ε-vanadyl phosphate [Cc, monoclinic]; HSE03; calculated smallest direct gap 3.005 eV
CdTiH3F3 [Pmmm, orthorhombic], -2.4% uniaxial strain along [010]; revPBE; magnetic moment 0.05 μB per atom
Sn4SSe2Te [Pmm2, orthorhombic]; PET-MAD-S 1.6 (machine-learned potential); volume 29.0 Å³ per atom
In3GaSe2S2 [P3m1], +3% biaxial strain in the (0001) plane; PBE+D3(BJ); lattice constant a 4.000 Å; lattice constant c 15.82 Å; density 4.821 g/cm³; mean distance to the nearest neighbour 2.583 Å; shortest distance from S to its first shell of neighbours 2.473 Å; longest distance from S to its first shell of neighbours 2.560 Å
FeCoNi2B2 [Fmm2, orthorhombic], -2.4% uniaxial strain along [010]; DFT-PBEsol; lattice constant a 4.201 Å; lattice constant b 6.869 Å; lattice constant c 7.013 Å; density 8.331 g/cm³; mean distance to the nearest neighbour 2.103 Å; shortest distance from Co to its first shell of neighbours 2.095 Å
MnPt3 [P4/mmm, tetragonal]; PET-OMat-S (machine-learned potential) (remark: not the ground state); volume 15.1 Å³ per atom; vs experiment: MnPt3 (Pm-3m): volume 14.83 Å³/atom (diffraction)
tin nitride [I-43d, cubic]; PBEsol+D3; formation energy 0.06 eV per atom
RuCoPtSi6 [I4mm]; PET-OMat-S (machine-learned potential); formation energy -0.41 eV per atom
Li2BiVO6 [P4/m]; DFT (LDA) (remark: doubtful); density of states within about 0.2 eV of the Fermi level 0.096 states/eV per atom
Sr2ZrPbO6 [P4/mmm, tetragonal]; DFT (LDA); formation energy -2.83 eV per atom
colquiriite-type LiCaGaF6; DFT (LDA); calculated band gap 6.07 eV
SrPbZr2O6 [I-42m], +1.5% biaxial strain in the (001) plane; MACE-MPA-0 (machine-learned potential); energy relative to the unstrained cell 5.174 meV/atom; mean in-plane stress, positive in tension 3.736 GPa
palladium diarsenide [C2/c, monoclinic]; hybrid DFT (HSE06); calculated smallest direct gap 0.928 eV
Sr2ZrRuO6 [I4/m, tetragonal]; DFT-PBE; density 5.809 g/cm³; mean distance to the nearest neighbour 2.136 Å; lattice constant a 5.697 Å; lattice constant c 8.164 Å; shortest distance from Ru to another atom 1.997 Å
hexagonal gallium nitride; PBE+D3; volume 11.7 Å³ per atom; vs experiment: volume 11.52 Å³/atom (diffraction)
Hg2Mn4Se5Te [P3m1, trigonal]; DFT (r2SCAN); density of states within about 0.4 eV of the Fermi level 0.029 states/eV per atom; spin polarisation near the Fermi level 32.13 %; largest spin moment on one atom 4.497 μB